Q: What does r²SCAN give for Zn2MgF6 (space group P-31m)?
A: The atomic volume is 11.1 Å³/atom.

Q: What does vdW-DF-C09 give for Zn3Hg2SSe4 (space group R3m) (biaxial ε_∥ = +1.2%, (11-20) plane)?
A: The atomic volume is 24.4 Å³/atom.

Q: What does GGA-PBEsol give for Mo2BaK2O8 (space group R-3m) (uniaxially strained by -1% along [1-100])?
A: The atomic volume is 16.8 Å³/atom.

Task: estimate the GGA-PBEsol result for cobalt monoboride (space group Pnma) (biaxial ε_∥ = -1.5%, (010) plane).
Answer: atomic volume 7.4 Å³/atom
As measured, unstrained CoB (Pnma) has a volume of 7.86 Å³/atom (diffraction).

Task: estimate the TM result for Ag2AsS3 (space group Imm2) (biaxial ε_∥ = -3%, (100) plane) (remark: doubtful: it relaxed to a cell whose proportions differ from the given one's by over 8%).
Answer: atomic volume 20.8 Å³/atom

Q: What does r2SCAN+rVV10 give for PbHfSe3Te (space group P3m1) (biaxial ε_∥ = +2.4%, (0001) plane)?
A: The atomic volume is 28.7 Å³/atom.

Task: estimate the GGA-PBEsol result for Rh3Sb (space group I4/mmm).
Answer: atomic volume 14.9 Å³/atom

Task: estimate the SevenNet-l3i5 (machine-learned potential) result for SrRuFeB2 (space group I-4m2).
Answer: atomic volume 15.3 Å³/atom

Q: What does LDA give for silver hexafluoroantimonate(V) (space group R-3) (remark: doubtful: it relaxed to a cell whose proportions differ from the given one's by over 8%)?
A: The atomic volume is 14.0 Å³/atom.
Experimentally, AgSbF6 (Ia-3) has a volume of 14.70 Å³/atom (diffraction).

Task: estimate the r2SCAN+rVV10 result for Ta2CSeTe (space group Cm).
Answer: atomic volume 18.4 Å³/atom

Task: estimate the GGA-PBEsol result for RbCs3Te2 (space group P-4m2) (external pressure of 0.5 GPa).
Answer: atomic volume 53.1 Å³/atom

Task: estimate the GGA-PBEsol result for Co2LaB2 (space group I4/mmm).
Answer: atomic volume 12.8 Å³/atom

Task: estimate the r²SCAN result for CdCa2S3 (space group Immm).
Answer: atomic volume 23.5 Å³/atom

Q: What does PET-MAD-S 1.6+D3(BJ) (machine-learned potential) give for Sr4TeSe3 (space group R-3m)?
A: The atomic volume is 31.8 Å³/atom.

Task: estimate the r2SCAN+D3(BJ) result for Hg3Cd4MgTe8 (space group P3m1).
Answer: atomic volume 34.6 Å³/atom

Task: estimate the GGA-PBEsol result for TlRbSe (space group R3m).
Answer: atomic volume 36.2 Å³/atom

Q: What does r²SCAN give for IrAgCu3 (space group Cm)?
A: The atomic volume is 13.3 Å³/atom.

Q: What does r2SCAN+rVV10 give for Pd2TaHf3 (space group P4mm)?
A: The atomic volume is 18.6 Å³/atom.

Task: estimate the r2SCAN+SOC result for MoW4C5 (space group Amm2).
Answer: atomic volume 10.4 Å³/atom

Q: What does GGA-PBEsol give for Ga4IrRu3 (space group Im-3m)?
A: The atomic volume is 13.4 Å³/atom.

Task: estimate the r²SCAN result for CdB2O4 (space group Cccm) (-0.8% uniaxial strain along [100]).
Answer: atomic volume 9.3 Å³/atom

Q: What does HSE06 give for Sn2AuSb (space group R3m)?
A: The atomic volume is 26.3 Å³/atom.

Task: estimate the LDA result for AlMg2Si (space group Amm2).
Answer: atomic volume 19.3 Å³/atom

Task: estimate the PET-OMat-S (machine-learned potential) result for ZnLiKTe2 (space group I-4m2).
Answer: atomic volume 29.5 Å³/atom